DFT results

ZrNbW in #74
functional: PBE
volume: 19.4 Å³/atom

Cu2Al3SbTe4 in #119
functional: r2SCAN
theoretical density: 5.02 g/cm3
energy above the convex hull of competing phases: 22 meV atom⁻¹
E_coh: 3.40 eV per atom

Ta2Te in P4/nmm
functional: PBE
formation energy: -0.21 eV per atom

CrVS3 in P6322
functional: a test of r²SCAN's magnetic order (no splitting calculated)
average altermagnetic splitting ⟨ΔE⟩ from HSE06: 0.000 eV

EuGaBS4 in #23
functional: r2SCAN
volume: 21.0 Å³/atom

magnesium hydroxide in #36
functional: r²SCAN+rVV10
volume: 7.6 Å³/atom
measured: Mg(OH)2 (P-3m1): volume = 8.20 Å³/atom (diffraction)

Sr3In2P4 in #58
functional: r2SCAN
theoretical density: 4.20 g/cm3
energy above the convex hull of competing phases: -14 meV atom⁻¹
E_coh: 3.66 eV per atom
measured: density = 4.28 g/cm³ (orthorhombic, X-ray density)

LaCuSi in #187
functional: r2SCAN
net magnetic moment μ: 0.00 Bohr magnetons per atom

B2 MgAg
functional: PBE
theoretical density: 5.91 g/cm3
energy above the convex hull of competing phases: -70 meV atom⁻¹
E_coh: 2.26 eV per atom
Fermi-level density of states: 0.29 per eV per atom
measured: density = 6.013 g/cm³ (beta', single crystal, 350 K)

BaPd4Se6 in #12
functional: r2SCAN
formation energy: -0.71 eV per atom

NaMn2O4 in #12
functional: PBE
net magnetic moment μ: 0.43 Bohr magnetons per atom

Li2Ba6Cd2S9 in #164
functional: r²SCAN+rVV10
theoretical density: 4.20 g/cm3
energy above the convex hull of competing phases: 84 meV atom⁻¹
E_coh: 4.36 eV per atom

CsCuSe in #63
functional: r2SCAN
O2 mass uptake (step 1): 5.8 %

α-V2O5 in Pmmn, element: Li
functional: r2SCAN
average Li intercalation voltage: 3.20 V
Li insertion capacity: 142 mAh/g

Na2LiBe3As3 in #187
functional: HSE06
computed minimum direct energy gap: 1.42 eV

Li3LaBi2 in #164
functional: r2SCAN
computed E_g: 0.42 eV